Computed values

Calculations on C2 Ge1 Si1 (space group No. 160) with GFN1-xTB (tight binding) yield a theoretical smallest direct gap of 3.022 eV.

With RPBE, we obtain for cubic HfO2 (space group Fm-3m) a theoretical smallest direct gap of 4.062 eV. Experiment gives HfO2 (monoclinic, P21/c) a smallest direct gap of 5.61 eV (powder, 300 K, diffuse reflectance).

Calculations on N2 Sc1 Y1 (space group No. 123) with r2SCAN0 yield a theoretical smallest direct gap of 1.940 eV.

Calculations on Al3Ga3P2As4 (space group Cm) with HSE yield a theoretical smallest direct gap of 2.008 eV.

With RPBE, we obtain for GaAlN2 (space group R3m) (at 3 GPa) a theoretical smallest direct gap of 3.018 eV.

With r2SCAN+D3(BJ), we obtain for orthorhombic SiP2 (space group Pbam) (+3% shear strain between [010] and [001]) a theoretical smallest direct gap of 1.358 eV. As measured, unstrained SiP2 (Pbam) has an optical gap of 1.89 eV (300 K, optical absorption).

With WC, we obtain for Al2 N5 Sc3 (space group No. 12) a theoretical smallest direct gap of 1.456 eV.

With HSE06@PBE, we obtain for Hf3 O8 Zr1 (space group No. 38) a theoretical smallest direct gap of 6.456 eV.

With LDA, we obtain for Ge1 Se1 Sn1 Te1 (space group No. 160) a theoretical smallest direct gap of 0.344 eV.

With optB88-vdW, we obtain for Ge3 S4 Sn1 (space group No. 6) (uniaxial strain ∥ [100]: -0.5%) a theoretical smallest direct gap of 0.421 eV. As measured, Ge0.75Sn0.25S (Pnma) has a smallest direct gap of 1.43 eV (nanostructure, diffuse reflectance).

Calculations on Li2 Nb2 O7 Sr1 (space group No. 139) (biaxial ε_∥ = +2%, (001) plane) with GGA-PBEsol yield a theoretical smallest direct gap of 1.915 eV.

With optB86b-vdW, we obtain for Ag2CaNI (space group P4/mmm) (remark: doubtful: the gap is so narrow that the bands may be crossed or inverted) a theoretical smallest direct gap of 1.048 eV.

Calculations on Na1 Nb1 Se2 (space group No. 194) (biaxial ε_∥ = +2.4%, (0001) plane) with vdW-DF-cx yield a theoretical smallest direct gap of 1.076 eV.

Calculations on wurtzite BeS (space group P63mc) (at 20 GPa) with HSE06@PBE yield a theoretical smallest direct gap of 6.289 eV.

With GGA-PBE, we obtain for a sheet of CdI2 (+0.8% biaxial strain in its plane) a theoretical smallest direct gap of 2.733 eV.

Calculations on zinc metasilicate (space group No. 155) (uniaxial strain ∥ [0001]: +2.4%) with HSE06@PBE yield a theoretical smallest direct gap of 5.152 eV.